Compound & Space group & System & Method & Remark & Result & measured \\
\hline
monoclinic Al₂GaScN₄ & Pm, No. 6 & (010)-plane biaxial strain: +4.5% & r2SCAN & - & theoretical smallest direct gap 3.176 eV & - \\
monoclinic PtTi₃Si₄ & Pm, No. 6 & - & PBE & doubtful: it includes the strain energy of another functional's geometry & formation energy -0.6 eV per atom & - \\
1T-TiLiSe₂ & - & - & revTPSS & - & volume 18 Å³ per atom & - \\
zinc-blende CdS & F-43m, No. 216 & (111)-plane biaxial strain: -3% & TPSS & - & volume 25 Å³ per atom & unstrained CdS (F-43m): volume = 24.81 Å³/atom (diffraction) \\